DFT results

- defect chalcopyrite mercury gallium selenide [I-4, no. 82]: optB86b-vdW volume per atom 25.9 Å³ per atom
- L12-ordered Pt3Cr: vdW-DF-cx volume per atom 14.5 Å³ per atom [observed: volume = 14.52 Å³/atom (diffraction)]